PBEsol run on ZrCoH3 (Cmcm), (100) surface, 3.5 Å film finished: E_vac − EF = 3.7 eV
PBEsol run on SnZrTe4, nanosheet finished: E_vac − EF = 5.2 eV
LDA run on Au2Ba (P6/mmm, #191), (11-20) face, film thickness 4.8 Å finished: E_vac − EF = 4.3 eV
r2SCAN run on VBr3, nanosheet (remark: doubtful) finished: E_vac − EF = 6.1 eV
PBE run on CoTe2 (Pnnm, #58), (010) face, film thickness 15.5 Å finished: E_vac − EF = 4.7 eV
PBE run on MoGeSi (Cmcm), (001) surface, 11.6 Å film finished: E_vac − EF = 4.2 eV
LDA run on TiSi2-type TiGe2, (100) face, film thickness 3.8 Å finished: E_vac − EF = 4.4 eV
LDA run on NbTa2C3 (Immm, #71), (010) face, film thickness 6.7 Å finished: E_vac − EF = 3.8 eV
r2SCAN run on SnMnCu2 (Cmcm, #63), (001) face, film thickness 6.5 Å finished: E_vac − EF = 4.4 eV
PBEsol run on rock-salt HfN (Fm-3m, #225), (001) face, film thickness 9.0 Å (remark: doubtful) finished: E_vac − EF = 2.3 eV; vs experiment: HfN (Fm-3m): work function = 3.7 eV
PBEsol run on BiPbRh (Ima2, #46), (010) face, film thickness 13.4 Å finished: E_vac − EF = 3.9 eV
r2SCAN run on NiRuGe2 (P2_1, #4), (001) face, film thickness 4.7 Å finished: E_vac − EF = 4.7 eV
RPBE+D3 run on SnCuO2 (P4mm, #99), nanosheet, 2L finished: E_vac − EF = 5.0 eV
optB88-vdW run on NbNiSi (F-43m), (110) surface, 9.9 Å film finished: E_vac − EF = 4.4 eV
r2SCAN run on VSr2O4, slab model of the (001) surface, thickness: approx. 13 Å finished: E_vac − EF = 2.0 eV
HSE06 run on C (R-3m, #166), nanosheet, 1 monolayer (remark: doubtful) finished: E_vac − EF = 4.3 eV; vs experiment: C (graphene): work function = 4.5 eV (monolayer, pristine, undoped)
vdW-DF-C09 run on FeLiAs (P4/nmm, #129), (100) face, film thickness 3.8 Å finished: E_vac − EF = 4.1 eV
PBEsol run on W2Ni (I4/mmm), (001) surface, 8.3 Å film finished: E_vac − EF = 4.0 eV
r2SCAN run on HfW (Pm-3m), (110) surface, 11.6 Å film finished: E_vac − EF = 4.4 eV
PBEsol run on In4Ni (Ccce, #68), (110) face, film thickness 8.2 Å finished: E_vac − EF = 4.0 eV
PBEsol run on TiCo (Pm-3m), (110) surface, 8.3 Å film finished: E_vac − EF = 4.2 eV
PBEsol run on AgLi2P (P6_3/mmc, #194), (0001) face, film thickness 15.2 Å finished: E_vac − EF = 2.0 eV
SCAN run on WSi2, slab model of the (001) surface, thickness: approx. 12 Å finished: E_vac − EF = 4.6 eV
r2SCAN+rVV10 run on TiPdSi2 (Pmn21), (100) surface, 5.9 Å film finished: E_vac − EF = 4.7 eV
LDA run on Mo2W, slab model of the (110) surface, thickness: approx. 9 Å finished: E_vac − EF = 5.0 eV
LDA run on NbSSe (R3m, #160), nanosheet, 2L (remark: doubtful) finished: E_vac − EF = 6.1 eV
revPBE run on B2 AlRu (Pm-3m, #221), (110) face, film thickness 12.6 Å finished: E_vac − EF = 4.6 eV
PBEsol run on Au (Fm-3m), (111) surface, 7.1 Å film finished: E_vac − EF = 5.3 eV; vs experiment: work function = 5.5 eV ((111) face, two-photon photoemission)
vdW-DF-C09 run on SrAgCoAs2 (P4/nmm), (100) surface, 4.4 Å film finished: E_vac − EF = 3.0 eV
r2SCAN run on orthorhombic InS (Pnnm, #58), (010) face, film thickness 21.4 Å finished: E_vac − EF = 4.5 eV
rVV10 run on SnPbSe2Te (R3m, #160), nanosheet, 2L (remark: doubtful) finished: E_vac − EF = 5.9 eV
LDA run on MoN (P6_3/mmc, #194), (11-20) face, film thickness 5.6 Å finished: E_vac − EF = 4.5 eV; vs experiment: MoN (phase not stated): work function = 5.33 eV (capacitor top electrode material)